With PBE0@PBE, we obtain for a sheet of Sn3SO6 a calculated band gap of 3.77 eV.
Calculations on BaCd2P2 in P-3m1 (-0.5% biaxial strain in the (11-20) plane) with PBE yield a volume of 25.9 Å³ per atom.
Calculations on tetragonal ZrAl2SrO6 in P4/mmm with r²SCAN yield a volume of 10.0 Å³ per atom.
Calculations on fcc Co with PBE yield a density of states within about 0.2 eV of the Fermi level of 1.192 states/eV per atom, a mean Fermi velocity of 3.679 10⁵ m/s, a spin polarisation near the Fermi level of -74.43 %, a shear modulus (Hill average) of 98.69 GPa, a Young's modulus (Hill average) of 255.0 GPa and an elastic constant C11 of 282.4 GPa. As measured, it has a Young's modulus of 199.7 GPa (β (fcc), 298 K) and a C11 of 225 GPa (298 K). As measured, Co (hcp, P63/mmc) has a shear modulus of 75.8 GPa.
Calculations on HfNbNi2 in P4/mmm (at 3 GPa) with PET-OMat-S (machine-learned potential) yield a lowest optical phonon at the zone centre (negative if imaginary) of 96.35 cm⁻¹.
With PBEsol, we obtain for L12 Zn3Ti in Pm-3m a bulk modulus of 114 GPa.
Calculations on monoclinic Pb4SSeTe2 in P2/m with PBEsol (remark: doubtful: it includes the strain energy of another functional's geometry) yield a formation energy of -0.42 eV per atom.
With PBEsol, we obtain for 24R-SiC (-1.5% (0001) biaxial strain, out-of-plane dimension fixed) a hole mass (harmonic mean over directions) of 0.725 m_e, an energy relative to the unstrained cell of 9.229 meV/atom and a mean in-plane stress, positive in tension of -9.740 GPa. Experimentally, unstrained SiC (6H, P63mc) has a hole mass of 1 m_e.